Within DFT-r2SCAN, ThCu4Au [F-43m] is found to have a volume of 15.6 Å³/atom. Within DFT-r2SCAN, La2Rh4InGe3 [P-4m2] is found to have a volume of 19.3 Å³/atom. monoclinic Au3Ag4Pd2 [C2/m] was studied in DFT-r2SCAN, where its volume equals 16.8 Å³/atom. orthorhombic VO(AsO4) (vanadyl arsenate) [Pna2_1] was studied in DFT-r2SCAN, where its volume equals 13.5 Å³/atom. Experimentally, VO(AsO4) (P21/c) has a volume of 11.92 Å³/atom (298 K, diffraction). Within DFT-r2SCAN, orthorhombic Ir2BaSi2 [Fddd] is found to have a volume of 20.5 Å³/atom. Within DFT-r2SCAN, BaPdPtAl [R3m] is found to have a volume of 23.6 Å³/atom. monoclinic HgNa4F7 [Cm] was studied in DFT-r2SCAN, where its volume equals 13.6 Å³/atom. Within DFT-r2SCAN, CsTlSeO3 [P-3m1] is found to have a volume of 22.3 Å³/atom. cubic SnAc3N [Pm-3m] was studied in r2SCAN+rVV10, where its volume equals 29.8 Å³/atom. monoclinic CrInCoS3 [P2_1/m] was studied in DFT-r2SCAN, where its volume equals 19.8 Å³/atom. Within DFT-r2SCAN, monoclinic Ru2Yb5O12 [C2/m] is found to have a volume of 12.6 Å³/atom. SrAg6Ga4 [P-6m2] was studied in DFT-r2SCAN, where its volume equals 19.1 Å³/atom. orthorhombic In4CuCoSc2 [Amm2] was studied in DFT-r2SCAN, where its volume equals 19.3 Å³/atom. Within DFT-r2SCAN, monoclinic TiO2 (titanium(IV) oxide) [C2/m] is found to have a volume of 11.0 Å³/atom. As measured, TiO2 (P42/mnm) has a volume of 10.39 Å³/atom (300 K, diffraction). tetragonal InPt3Ca2Si4 [P-4m2] was studied in DFT-r2SCAN, where its volume equals 18.3 Å³/atom. Within DFT-r2SCAN, α-lead(II) tellurite is found to have a volume of 18.2 Å³/atom. In experiments on PbTeO3 (C2/c), the volume is 17.79 Å³/atom (diffraction). Sr2Pd5In3 [Ibam] was studied in DFT-r2SCAN, where its volume equals 22.4 Å³/atom. Within r2SCAN+rVV10, rhombohedral BiY3K4Se8 [R-3m] is found to have a volume of 28.9 Å³/atom. tetragonal Ni2ScP2 [I4/mmm] was studied in DFT-r2SCAN, where its volume equals 12.9 Å³/atom. Within DFT-r2SCAN, Sr2PdGe [Amm2] is found to have a volume of 29.0 Å³/atom. Within DFT-r2SCAN, orthorhombic Sr2SiS4 [Pnma] is found to have a volume of 24.4 Å³/atom. Within DFT-r2SCAN, monoclinic Al9Co2 [P2_1/c] is found to have a volume of 14.7 Å³/atom. monoclinic NpCa2N3 [C2/m] was studied in DFT-r2SCAN, where its volume equals 14.8 Å³/atom. Within DFT-r2SCAN, monoclinic AlCsP2O7 [P2_1/c] is found to have a volume of 13.5 Å³/atom.